Compound & Space group & Case & Method & Remark & Result & observed \\
\hline
WC-type VN & P-6m2 & (11-20) surface, 6.8 Å film & DFT-PBEsol & - & surface energy σ 3.66 J/m2 & - \\
titanium ruthenium oxide TiRuO$_4$ & Cmmm & (010)-oriented surface, 9.9 Å film & DFT-HSE06 & - & calculated bandgap energy 0.00 eV & - \\
scandium sesquitelluride (Sc$_2$Te$_3$) & R$\bar{3}$m & 2D form, 2 layers & MACE-MPA-0+D3(BJ) (machine-learned potential) & - & cleavage energy E$_{cl}$ 0.40 J/m2 & - \\
PtNiSi2 & Pmn21 & (100) surface, 5.3 Å film & DFT-PBE & - & surface energy σ 1.53 J/m2 & - \\
CSSiZn & R3m & 2D form, 5 layers & PBE+D3(BJ) & - & cleavage energy E$_{cl}$ 0.51 J/m2 & - \\
intermetallic KCo$_2$In$_9$ & P6/mmm & - & DFT-PBEsol & - & N(E) within ~0.4 eV of E$_F$ 0.313 states/eV per atom & - \\
Mg2GeSiO6 & R3 & In substituting for Ge, 1 in 4 & AM05 & doubtful & M$_{tot}$ per cell 0.002 μ_B; largest local magnetic moment (spin contribution) 0.000 μ_B & - \\
Cd$_3$S$_4$Se$_2$Zn$_3$ & P3m1 & neutral vacant Zn site (next to 1 S and 3 Se), 36-atom cell & DFT-PBE & doubtful: the moment doesn't fit the electron count, so bands are partly filled on this k-mesh & M$_{tot}$ per cell 1.111 μ_B; largest local magnetic moment (spin contribution) 0.167 μ_B & - \\
Sb2S3 & - & I substituting for S (6-fold site) in a sheet, under -0.5% of biaxial strain in its plane, 16.7% I & WC & doubtful & M$_{tot}$ per cell 0.206 μ_B; largest local magnetic moment (spin contribution) 0.044 μ_B & - \\
Ruddlesden-Popper barium orthoplumbate & I4/mmm & (001)-oriented surface, 6.7 Å film & MACE-MPA-0 (machine-learned potential) & - & surface energy σ 0.59 J/m2 & - \\
chalcopyrite ZnGeAs2 & I-42d & Ag substituting for Zn, under +3% of biaxial strain in the (001) plane, 12.5% Ag & DFT (LDA) & - & calculated energy separation between the highest filled and lowest empty states 0.000 eV & - \\
2H-plumbous iodide & - & 2D form, 2 layers & PBE+D3(BJ) & - & nearest-neighbor distance averaged over all atoms 3.240 Å; thickness d from the bottommost to the topmost atom 10.80 Å; average interlayer spacing 7.004 Å & - \\
gold (Au) & - & (111)-oriented surface, 4.7 Å film & PBE+D3 & doubtful: it includes the strain energy of another functional's geometry & surface energy σ 1.41 J/m2 & Au (fcc, Fm-3m): mean surface energy 1.4 J/m² \\
Mg$_2$SSe & R3m & (11$\bar{2}$0)-oriented surface, 18.2 Å film & HSE06@PBE & - & ionization potential 6.85 eV & - \\
intermetallic RuRhCoAl$_3$ & Amm2 & (010)-oriented surface, 6.2 Å film & DFT-r2SCAN & - & calculated bandgap energy 0.00 eV & - \\
cadmium zinc telluride CdZnTe$_2$ & P$\bar{4}$m2 & - & MACE-MPA-0+D3(BJ) (machine-learned potential) & - & volume per atom 31.7 A^3/atom & - \\
tungsten molybdenum selenide WMoSe$_4$ & Pmma & - & r2SCAN+rVV10 & - & calculated bandgap energy 1.00 eV & Mo0.5W0.5Se2 (monolayer, P63/mmc): optical gap 1.65 eV (monolayer, 12 K, photoluminescence) \\
beta-carborundum & - & (110)-oriented surface, 7.7 Å film, hydrogen-capped & PBE+D3(BJ) & - & ionization potential 5.12 eV & - \\
cobalt nickel silicide CoNiSi$_4$ & I4$_1$/amd & (110)-oriented surface, 5.7 Å film & DFT (LDA) & - & surface energy σ 1.99 J/m2 & - \\
aluminium nitride (AlN) & - & (10$\bar{1}$0)-oriented surface, 5.4 Å film & HSEsol & - & calculated E$_g$ (direct) 3.789 eV & bulk AlN (adamantine, P63mc): band gap 6.2 eV (300 K) \\
ZnGeBr6 & R3 & sheet, 5 layers & PBE+D3(BJ) & doubtful & ionization potential 6.90 eV & - \\
cotunnite-type barium dichloride & - & (010)-oriented surface, 4.7 Å film & rSCAN & - & calculated bandgap energy 6.27 eV & - \\
trigonal dilithium hexafluorozirconate & - & (10$\bar{1}$0)-oriented surface, 8.6 Å film & DFT (LDA) & - & ionization potential 8.90 eV & - \\
Ge$_2$Sb$_2$SnTe$_6$ & Cm & neutral vacant Te site (site 6 of 6), 33-atom cell, from the pure elements & PET-OMAD-S (machine-learned potential) & doubtful: it includes the strain energy of another functional's geometry & E$_f$ 1.17 eV & - \\
ScGaN2 & P3m1 & (11-20) surface, 5.1 Å film & PET-OMat-S (machine-learned potential) & - & surface energy σ 1.43 J/m2 & - \\
α-zirconium monosilicide & Pnma & - & DFT-r2SCAN & - & N(E) within ~0.2 eV of E$_F$ 0.239 states/eV per atom & - \\
hafnium carbide Hf$_4$C$_3$ & Fmmm & - & DFT (LDA) & - & N(E) within ~0.4 eV of E$_F$ 0.353 states/eV per atom & - \\
Al4GeO8 & C2/m & (001) surface, 7.6 Å film & DFT-PBEsol & - & surface energy σ 1.49 J/m2 & - \\
intermetallic Fe$_3$CoPtNi & P4mm & Al incorporated on the Fe sublattice (next to 4 Co, 4 Fe and 4 Pt), 8.33% Al & DFT-PBEsol & - & cell length a 2.656 Å; c lattice constant 10.05 Å; doped-site bond distance d$_{avg}$, averaged over the 12 nearest neighbours 2.589 Å; volumetric strain based on volume per atom 0.381 % & - \\
nonacobalt octasulfide (Co$_9$S$_8$) & I4/mmm & - & DFT (LDA) & - & N(E) within ~0.4 eV of E$_F$ 0.426 states/eV per atom & - \\
ditantalum pentoxide (Ta$_2$O$_5$) & Pbam & Cl incorporated on the O sublattice (site 1 of 3), 1 in 20 & DFT-PBE & doubtful: it includes the strain energy of another functional's geometry & energy of substitution 3.56 eV & - \\
magnesium cadmium zinc oxide MgCdZnO$_3$ & P3m1 & neutral Li interstitial defect, 36-atom cell, from the pure elements & MACE-MPA-0+D3(BJ) (machine-learned potential) & - & E$_f$ -1.32 eV & - \\